We ran HSE06@PBE on a sheet of SnZrS4 (uniaxial strain εyy = +2.4%, y in-plane and ⊥ shortest lattice vector) and found that its E_vac − E_VBM is 7.17 eV. Measurements on Li2CO3 (C2/c) find a highest zone-centre phonon of 1468 cm⁻¹ (powder, ATR infrared spectroscopy). We ran AM05 on lithium carbonate [No. 193] (remark: without LO-TO splitting) and found that its highest Γ-point phonon frequency is 1426 cm⁻¹. When PdNi [No. 99] is calculated with PBEsol, the ρ_calc is 10.90 g cm⁻³, the average distance from each atom to its closest neighbor is 2.523 Å, the a is 2.662 Å and the cell parameter along the c axis is 10.65 Å. We ran rSCAN on HgSn2SeTe2 [No. 156] and found that its density of states within about 0.2 eV of the Fermi energy is 0.356 states/eV per atom.